formula; space group; case; theory; remark; volume [Å³/atom]; expt.
La2Ni2O7; Fd-3m, #227; -; HISS; -; 11.8; -
iridium monosilicide (IrSi); Pm-3m, #221; -; rMS-RPBEl; -; 13.2; IrSi (Pnma): volume 13.99 Å³/atom (diffraction)
ordered Cu2Al0.5In0.5S3; Cm, #8; uniaxial [001] strain of +1%; HSE06; -; 19.3; -
InGa5BP7; R3m; -; GFN1-xTB (tight binding); -; 21.4; -
CaIr2In2; P21/m; -; r²SCAN; -; 22.1; -
Rb2SeCl6; Fm-3m, #225; -; HSEsol; -; 27.4; volume 27.59 Å³/atom (diffraction)
gamma′-TiCo3; -; uniaxial [111] strain of +0.75%; r²SCAN; doubtful; 11.6; unstrained TiCo3 (Pm-3m): volume 11.80 Å³/atom (diffraction)
Hf4IrNi3; R-3m, #166; -; PBEsol; -; 15.9; -
Mo8Ir; I4/mmm, #139; -; PET-OMat-S (machine-learned potential); -; 15.7; -
ordered SrAgP0.5Sb0.5; P-6m2, #187; pressure: 2 GPa; PBEsol; -; 24.2; -
InGaMgO4; R3m, #160; +1.6% isotropic strain within the (0001) plane; PBEsol; -; 11.9; -
ordered MgSn0.5Si0.5N2; I-42m, #121; uniaxial [001] strain of -0.5%; LAK; -; 12.2; -